First-principles data

PBEsol predicts that orthorhombic ordered LaNi2Si1.5Ge0.5 (Amm2, no. 38) has a crystal density of 6.894 g/cm³, a mean nearest-neighbour distance of 2.483 Å, a lattice parameter along the a axis of 5.819 Å, a lattice parameter b of 5.782 Å, a c-axis length of 9.586 Å and an average nearest-neighbor distance around Ge (CN = 5) of 2.437 Å. LDA predicts that a sheet of BiSc3Se2TeS3 (remark: doubtful: it includes the strain energy of another functional's geometry) has a ΔEf of -1.4 eV per atom. PBEsol gives the (11-20) surface of MnFePtNi (R3m) (8.0 Å film) (remark: not the ground state) a mean nearest-neighbour distance of 2.447 Å, a geometric slab thickness excluding atomic radii of 7.008 Å and a smallest interatomic separation of 2.325 Å. PBEsol gives a C dopant on a N site (CN) (4-fold site) in orthorhombic Zr3N2O3 (Cmc21, no. 36) (with 25% carbon) a total spin moment per cell of 1 μB and a largest on-site spin moment of 0.217 μB. PBE+D3(BJ) gives an isolated sheet of tetragonal lead tetrafluoride (I4/mmm, no. 139) (3-layer) a cleavage energy of 0.3 J/m^2. LDA predicts that tetragonal ordered Al0.5In0.5P (P-4m2, no. 115) has a directional harmonic mean hole mass ⟨1/mh*⟩⁻¹ of 0.235 m_0 and a mixing energy relative to AlP and InP in the F-43m structure of 10.87 meV atom⁻¹. PBEsol predicts that indium antimonide-I (110) (13.8 Å thick) has an EA of 4.0 eV. Measurements on it find an electron affinity of 4.59 eV (single crystal, (110) face, photoelectric threshold minus gap). PBE predicts that tetragonal In3AsP2 (P4mm, no. 99) has a lattice parameter along the a axis of 3.996 Å, a c-axis length of 8.595 Å, a crystal density of 5.823 g/cm³, a mean nearest-neighbour distance of 2.617 Å and an average nearest-neighbor distance around In (CN = 6) of 2.895 Å. r²SCAN gives neutral S on the Se site (SSe) (next to 3 Cd and 1 Zn) in trigonal CdZn5S3Se3 (P3m1, no. 156) (supercell size: 36 atoms) an average nearest-neighbor outward relaxation at the defect site of -0.088 Å and a largest host-atom relaxation distance of 0.105 Å. r²SCAN predicts that orthorhombic La3Pb7 (010) (Cmmm, no. 65) (13.0 Å thick) has a surface energy per unit area of 0.7 J/m^2. r²SCAN+D3(BJ)-ATM gives a thin film exposing the (001) face of zirconium silicate (thickness of about 13 Å, with substitution of the outermost O by Se) an EA of 4.3 eV. PBE0@PBE gives a sheet of BiSbSe2Te (R3m) (2 layers) a calculated Eg (direct) of 1.480 eV. In experiments on bulk BiSbSe2Te (tetradymite solid solution, R-3m), the band gap is 0.3 eV (77 K, scanning tunneling spectroscopy). PBE+D3(BJ) gives hexagonal niobium dioxide (P63/mmc, no. 194) a lattice parameter along the a axis of 2.962 Å, a c-axis length of 9.748 Å, a crystal density of 5.600 g/cm³, a mean nearest-neighbour distance of 2.076 Å and an average spacing between neighboring layers of 4.874 Å. Experiment gives NbO2 (I41/a) a density of 5.9 g/cm³ (X-ray). GLLB-SC predicts that cubic Hf3SnC4 (P-43m, no. 215) has an electron band mass of 0.33 m_0. PBE gives orthorhombic Co2NiSi6 (100) (Immm, no. 71) (5.6 Å thick) (remark: doubtful: it includes the strain energy of another functional's geometry) a surface energy per unit area of 1.6 J/m^2. r²SCAN predicts that an isolated sheet of hexagonal hafnium diselenide (P63/mmc, no. 194) (3-layer) has an EA of 5.6 eV. HSE06@PBE predicts that monoclinic Bi3SbSeTe5 (Cm, no. 8) has a calculated Eg (direct) of 0.337 eV. PBEsol predicts that Ag4Li3Zn (Im-3m) has a V/N of 15 Å^3/atom. PBE predicts that orthorhombic MnNi2Ge2 (001) (Cmcm, no. 63) (14.4 Å thick) (remark: doubtful) has an E_vac − EF of 4.5 eV. PBEsol predicts that an O dopant on a N site (ON) (site 1 of 2) in beta-silicon nitride (1/16 substitution) has a substitutional energy of 1.1 eV. LDA predicts that a neutral native O interstitial (O_i) in hexagonal KBa3Ru2O9 (P63/mmc, no. 194) (supercell size: 30 atoms) has a total spin moment per cell of 8 μB and a largest on-site spin moment of 1.541 μB. SevenNet-0 (machine-learned potential) predicts that orthorhombic HfTi2NbO8 (C222, no. 21) has a polycrystalline shear modulus in the Voigt-Reuss-Hill approximation of 30.17 GPa, an E_Hill of 85.24 GPa, a highest phonon frequency at q = 0 for the cell used in the calculation of 734.0 1/cm and a mixing energy relative to HfTi3O8 and HfNb3O8 in the C222 structure of -4.020 meV atom⁻¹. PBE predicts that the (110) surface of diamond-cubic Ge (Fd-3m) (8.0 Å film, hydrogen-capped) has an E_vac − E_VBM of 4.5 eV. HSE06@PBE gives 2H-tungsten ditelluride a calculated electronic band gap of 1.2 eV. In the lab, WTe2 (1T', 6-layer polytype) shows a band gap of 0.06 eV (quantum spin Hall monolayer on bilayer graphene/6H-SiC, scanning tunneling spectroscopy). PET-OMAD-S (machine-learned potential) gives rhombohedral ordered Cd0.8Zn0.2Te (11-20) (R3m, no. 160) (9.1 Å thick) a surface energy per unit area of 0.2 J/m^2. r²SCAN gives hexagonal zirconium nitride (10-10) (P63/mmc, no. 194) (8.2 Å thick) an E_vac − EF of 3.6 eV. In the lab, ZrN (Fm-3m) shows a work function of 3.9 eV. PBE+D3 predicts that a sheet of GaSbSe2Te (R3m) (2 layers) (remark: doubtful) has an E_vac − EF of 5.4 eV. r²SCAN gives orthorhombic Pd4Ni2Si3 (010) (Amm2, no. 38) (10.6 Å thick) an E_vac − EF of 4.7 eV. PBEsol gives trigonal MgMnMo2N4 (P-3m1, no. 164) a DOS within ~0.2 eV of EF of 0.304 states/eV per atom, a spin polarization near EF of -4.98 % and a largest on-site spin moment of 1.729 μB. r²SCAN gives rhombohedral CsLuS2 (11-20) (R-3m, no. 166) (4.0 Å thick) an EA of 1.8 eV. RPBE gives orthorhombic In2AlAs2Sb (100) (Imm2, no. 44) (8.7 Å thick) an E_vac − E_VBM of 4.8 eV. PBE predicts that a neutral Fe vacancy in FeAl2O4 (Fd-3m) (28-atom cell) has a total spin moment per cell of 4.257 μB and a largest on-site spin moment of 3.858 μB.